We ran revPBE on ordered PbS$_{0.5}$Te$_{0.5}$ (#12) (C2/m order) and found that its calculated energy gap is 0.54 eV. We ran DFT (LDA) on Nb$_4$CN$_3$ (#25) (at 12 GPa) and found that its calculated energy gap is 0.00 eV. When ordered Ge$_{0.5}$Si$_{0.5}$O$_2$ (#65) is calculated with GW (G0W0@PBE), the calculated energy gap is 5.54 eV. We ran HSE06@PBE on GaBP$_2$ (#160) (-1% biaxial strain in the (0001) plane) and found that its calculated energy gap is 1.02 eV. As measured, TiSrO3 (perovskite, I4/mcm) has a band gap of 3.25 eV (single crystal, 8 K, time-gated photoluminescence). When tetragonal TiSrO$_3$ (#140) (-3% biaxial strain in the (001) plane, other dimensions held) is calculated with DFT (LDA), the calculated energy gap is 2.17 eV. When NbBa$_2$ScO$_6$ (#123) (+4.5% biaxial strain in the (001) plane, other dimensions held) is calculated with B3LYP+D3(BJ)-ATM, the calculated energy gap is 2.11 eV. We ran DFT-PBE on Zr$_3$C$_2$ (#194) (at 8 GPa) and found that its calculated energy gap is 0.00 eV. We ran DFT-PBE on GeH (#131) and found that its calculated energy gap is 0.00 eV. When RhTaO4 (I41md) is calculated with DFT-PBE, the calculated energy gap is 0.91 eV. Measurements on Ti (β (bcc), Im-3m) at ambient pressure find a band gap of 0 eV (metallic, no gap). When Ti (#229) (at 20 GPa) is calculated with DFT (LDA), the calculated energy gap is 0.00 eV. Experimentally, Sn (Fd-3m) has a band gap of 0.0 eV (α (gray tin), zero-gap). When alpha-Sn is calculated with rSCAN, the calculated energy gap is 0.00 eV. We ran DFT-r2SCAN on SnGeSiO$_6$ (#3) and found that its calculated energy gap is 3.33 eV. When CsGeI$_2$Br (#25) is calculated with HSE06@PBE, the calculated energy gap is 2.01 eV. We ran DFT-PBEsol on W$_2$TaN$_3$ (#8) and found that its calculated energy gap is 0.00 eV. We ran GW (G0W0@PBE) on ZnMg$_2$O$_3$ (#164) and found that its calculated energy gap is 5.22 eV. When BiCuK$_2$Br$_6$ (#225) (at 4 GPa) is calculated with GLLB-SC, the calculated energy gap is 1.64 eV. Experiment gives Cr2CdS4 (Fd-3m) an optical gap of 1.6 eV (spinel, 300 K, approximate). When spinel Cr$_2$CdS$_4$ (#227) is calculated with PBE0 (remark: doubtful: the step to a band edge, which was taken from another method's bands, may not hold here), the calculated energy gap is 2.50 eV. Experimentally, GeO2 (rutile, P42/mnm) at ambient pressure has a band gap of 4.68 eV. When rutile GeO$_2$ (at 4.5 GPa) is calculated with PBEsol+U, the calculated energy gap is 1.79 eV. When Ta$_2$Zn$_4$O$_9$ (#165) (+3% biaxial strain in the (10-10) plane) is calculated with HSE06@PBE, the calculated energy gap is 5.13 eV. We ran vdW-DF on NbWSe3Te (P3m1) (-2% biaxial strain in the (0001) plane) and found that its calculated energy gap is 0.00 eV. When ordered Ga$_{0.2}$Al$_{0.8}$As$_{0.8}$Sb$_{0.2}$ (#160) (-2.4% biaxial strain in the (0001) plane) is calculated with HSEsol, the calculated energy gap is 0.94 eV. In experiments on unstrained Al3Zr3C5 (P63/mmc), the band gap is 0 eV (metallic, no gap). When Al$_3$Zr$_3$C$_5$ (#194) (on the lattice of Ti3Al3C5) is calculated with SCAN, the calculated energy gap is 0.00 eV. We ran DFT-PBE on cubic perovskite CoSrO$_3$ (-1.6% biaxial strain in the (001) plane) and found that its calculated energy gap is 0.00 eV. When CaSn2ZnSe4 (P4mm) (at 1 GPa) is calculated with WC, the calculated energy gap is 0.00 eV. When FeTiSr$_2$O$_6$ (#225) (+3% uniaxial strain along [110]) is calculated with WC, the calculated energy gap is 0.00 eV. We ran HSE06@PBE on a freestanding sheet of GeO and found that its calculated energy gap is 3.67 eV. We ran SCAN on HfSi$_3$O$_8$ (#42) and found that its calculated energy gap is 5.39 eV. We ran PBE+D3(BJ) on Sn2S3Te (C2) (at 1.5 GPa) and found that its calculated energy gap is 0.82 eV. When CdZnSc4O8 (F-43m) is calculated with r2SCAN+rVV10, the calculated energy gap is 3.65 eV. In the lab, TiO2 (P42/mnm) shows a band gap of 3.1 eV (rutile). When rutile TiO$_2$ is calculated with HSEsol, the calculated energy gap is 3.36 eV. Experiment gives ZrO2 (P42/nmc) a band gap of 5.8 eV (tetragonal). When tetragonal ZrO$_2$ is calculated with HSE06@PBE, the calculated energy gap is 6.10 eV. We ran DFT-PBEsol on GeBiGa3Te7 (P3m1) (+0.75% biaxial strain in the (0001) plane) and found that its calculated energy gap is 0.00 eV.